Calculated properties

| Compound | Symmetry | Functional | Remark | Result | lab value |
|---|---|---|---|---|---|
| orthorhombic LuCoAl | Amm2, #38 | DFT (r2SCAN) | the magnetic order is undecided | largest atomic moment 1.65 μB; magnetisation 0.00 T; size of the spin polarisation at Fermi level 0.00 %; lead of parallel spins over the best other order -2 meV per magnetic atom | - |
| tetragonal CoBe3 | I4/mmm, #139 | DFT (r2SCAN) | the magnetic order is undecided | largest atomic moment 1.00 μB; magnetisation 0.16 T; size of the spin polarisation at Fermi level 4 % | - |
| trigonal LaFeTeO6 | P312, #149 | hybrid DFT (HSE06) | - | largest atomic moment 4.05 μB; magnetisation 0.00 T; lead of parallel spins over the best other order -1 meV per magnetic atom | - |
| monoclinic Mn3Pd7 | C2/m, #12 | DFT (r2SCAN) | - | largest atomic moment 4.19 μB; magnetisation 0.00 T; size of the spin polarisation at Fermi level 0.00 %; lead of parallel spins over the best other order -46 meV per magnetic atom | - |
| rhombohedral cuprous ferrite | - | r2SCAN+U | - | largest atomic moment 4.00 μB; magnetisation 0.00 T; lead of parallel spins over the best other order -10 meV per magnetic atom | ordered moment = 4.4 μB (delafosite, for Fe), saturation moment per atom = 1.25 μB (delafossite, rhombohedral, powder, in a saturating field, 8 K, pulsed-field magnetization) |
| rhombohedral MnGe2Te4 | R-3m, #166 | r2SCAN+rVV10 | - | largest atomic moment 3.90 μB; magnetisation 0.00 T; size of the spin polarisation at Fermi level 0.00 %; lead of parallel spins over the best other order -10 meV per magnetic atom | - |
| Bi2MnScO6 | C2/c | hybrid DFT (HSE06) | - | largest atomic moment 3.32 μB; magnetisation 0.00 T; lead of parallel spins over the best other order -1 meV per magnetic atom | - |
| cubic Ti (titanium) | Fm-3m, #225 | DFT (r2SCAN) | the magnetic order is undecided | largest atomic moment 0.37 μB; magnetisation 0.00 T; size of the spin polarisation at Fermi level 0.00 %; lead of parallel spins over the best other order -1 meV per magnetic atom | - |
| orthorhombic Pt31MoS32 | Imm2, #44 | DFT (r2SCAN) | - | largest atomic moment 2.34 μB; magnetisation 0.00 T; lead of parallel spins over the best other order -1 meV per magnetic atom | - |
| monoclinic CuGa3(NO2)4(NO3)16 | C2, #5 | r2SCAN+rVV10 | the magnetic order is undecided | largest atomic moment 0.92 μB; magnetisation 0.02 T; lead of parallel spins over the best other order 0.0 meV per magnetic atom | - |
| tetragonal La2MgCo2 | P4/mbm, #127 | DFT (r2SCAN) | - | largest atomic moment 1.57 μB; magnetisation 0.00 T; size of the spin polarisation at Fermi level 0.00 %; lead of parallel spins over the best other order -63 meV per magnetic atom | - |
| hexagonal Ti2GaO | P63/mmc, #194 | DFT (r2SCAN) | the magnetic order is undecided | largest atomic moment 0.19 μB; magnetisation 0.00 T; size of the spin polarisation at Fermi level 0.00 %; lead of parallel spins over the best other order -1 meV per magnetic atom | - |
| Ni4TiGeO8 | Cm | r2SCAN+U | - | largest atomic moment 1.65 μB; magnetisation 0.32 T; lead of parallel spins over the best other order -17 meV per magnetic atom | - |
| triclinic Fe32O35 | P1, #1 | r2SCAN+U | - | largest atomic moment 3.90 μB; magnetisation 0.00 T; lead of parallel spins over the best other order -61 meV per magnetic atom | - |
| Ag2MnSnTe4 | I-42m | DFT (r2SCAN) | - | largest atomic moment 4.38 μB; magnetisation 0.00 T; lead of parallel spins over the best other order -14 meV per magnetic atom | - |
| monoclinic Mn2VO5 | C2/c, #15 | r2SCAN+rVV10 | - | largest atomic moment 3.94 μB; magnetisation 0.00 T; lead of parallel spins over the best other order -40 meV per magnetic atom | - |